DFT (r2SCAN) gives MgLa2WO6 (R-3) (+2.4% biaxial strain in the (11-20) plane) a volume of 13 Å³/atom. DFT (PBEsol) predicts that orthorhombic PtNiGeSi (Pmn2<sub>1</sub>, no. 31) (-3% strain applied along the [010] axis) has a volume of 14 Å³/atom. SevenNet-0 (machine-learned potential) predicts that orthorhombic InNbO<sub>4</sub> (indium orthoniobate) (Cmmm, no. 65) has a volume of 13 Å³/atom. As measured, InNbO4 (P2/c) has a volume of 11.96 Å³/atom (diffraction). PW91 gives hexagonal trisodium phosphide a volume of 24 Å³/atom. Experiment gives Na3P (P63/mmc) a volume of 23.32 Å³/atom (165 K, diffraction).